Compound	Symmetry	Method	Remark	Formation energy per atom [eV/atom]	lab value
Mg4Cd4Te3SSe4	P1	PET-OMat-S (machine-learned potential)	-	-0.7	-
In3IrScSn2Y2	Amm2	DFT (PBEsol)	-	-0.7	-
La3PtPd8	R-3m	DFT (r2SCAN)	-	-0.8	-
Ba3PbS4	P4/mmm	PET-OMat-S (machine-learned potential)	-	-1.7	-
Br4CsCu2Tl	I222	PET-OMat-S (machine-learned potential)	-	-0.9	-
Pt2Se3Te3Zr	P31m	HSE06+D3(BJ)	doubtful: it includes the strain energy of another functional's geometry	-0.6	-
Fe4PtPdNi2	Cmmm	DFT-LDA	-	0.0	-
BrMgSbTe2	C2/m	mBEEF	-	-0.7	-
Cu2Sn2Y	P4/nmm	PET-OMat-S (machine-learned potential)	-	-0.4	-
gamma-InSe	R3m	RPA@r²SCAN	-	-0.6	formation enthalpy -118 kJ/mol (at 298 K)
W3Pt2Ni	P4/mmm	DFT (PBEsol)	-	-0.1	-
BaLa4Sr4	I4/mmm	DFT (PBEsol)	-	0.2	-
ZrV3C2N2	P-6m2	DFT (PBEsol)	-	-0.7	-
Sc3P2Bi	P63/mmc	DFT (PBEsol)	-	-1.3	-
AgCo3In2Ni2	R3m	optB88-vdW	doubtful: it includes the strain energy of another functional's geometry	0.3	-
FeNiSe	P-3m1	SOGGA	doubtful: it includes the strain energy of another functional's geometry	-0.1	-
Ba2GeMg4O14Si3	Pm	DFT (r2SCAN)	-	-3.0	-
TaMoCo3Ni3	Amm2	DFT (r2SCAN)	-	-0.1	-
B1 NpSb	-	MACE-MPA-0 (machine-learned potential)	-	-0.2	-
Na2InBO4	I-4	hybrid DFT (HSE06)	-	-1.9	-
C2Hf3S2Ti	P-6m2	PET-MAD-S 1.6 (machine-learned potential)	-	-1.5	-
S3SnZn	R-3	DFT (PBEsol)	-	-0.5	-
GaI4Na3	I4/mmm	DFT (r2SCAN)	-	-1.3	-
Hf2InMn	P4/mmm	PET-OMat-S (machine-learned potential)	-	-0.2	-
Ba2TiSnO6	Fm-3m	DFT (PBEsol)	-	-2.8	-
Ag2Au9Cu	Cmmm	vdW-DF2	doubtful: it includes the strain energy of another functional's geometry	0.1	-
Mn3As2O8	P-1	r²SCAN+rVV10	not the ground state; doubtful: it includes the strain energy of another functional's geometry	-1.7	Mn3As2O8 (phase not stated): formation enthalpy -2366.3 kJ/mol (single crystal, 298.15 K)
PbS2Sn	P4/mmm	DFT-LDA	-	-0.6	-
Bi3CuIn3	Fmm2	PET-OMAD-S (machine-learned potential)	doubtful: it relaxed to a cell whose proportions differ from the given one's by over 8%	0.1	-
HfTi2Al2N5	R-3m	PET-OMat-S (machine-learned potential)	-	-1.5	-
AgAuCs6O2	P-6m2	SCAN	-	-0.8	-
Te3W4	R-3m	PET-MAD-S 1.6 (machine-learned potential)	doubtful: it includes the strain energy of another functional's geometry	0.7	-